DFT results

At the HSE06@PBE level, Sr2ZrGeO6 (#225) (P = 5 GPa) shows a computed electronic band gap of 6.41 eV.
Experimentally, Ba0.5Sr0.5TiO3 (alloy, Pm-3m) has a band gap of 3.46 eV (film, optical absorption edge). At the PBEsol level, ordered Ba0.5Sr0.5TiO3 (#38) ([001] axis strained uniaxially by -3%) shows a computed electronic band gap of 1.71 eV.
According to PBEsol, NdIrGe3 (#107) has a computed electronic band gap of 0.00 eV.
According to PBE0, TaVMoO8 (#1) (P1 configuration, 80% heteroatomic pairs) (remark: doubtful: the cells may differ in a second way, such as a distortion that only some of them made, so their differences needn't come from the stated change) has a computed electronic band gap of 3.52 eV.
Experiment gives unstrained TaO2F (Pm-3m) an optical gap of 4.1 eV (powder, diffuse reflectance). According to HSE06@PBE, TaO2F (P4/mmm) (-2.4% uniaxial strain along [001]) has a computed electronic band gap of 3.34 eV.
At the HSE06@PBE level, ordered Cs0.5Li0.5Cl0.5I0.5 (#160) shows a computed electronic band gap of 4.54 eV.
At the r²SCAN level, LaAl3O6 (#156) shows a computed electronic band gap of 2.92 eV.
At the r2SCAN+D3(BJ) level, TiWO5 (#31) (under biaxial strain of -1.6% in the (001) plane) shows a computed electronic band gap of 1.23 eV.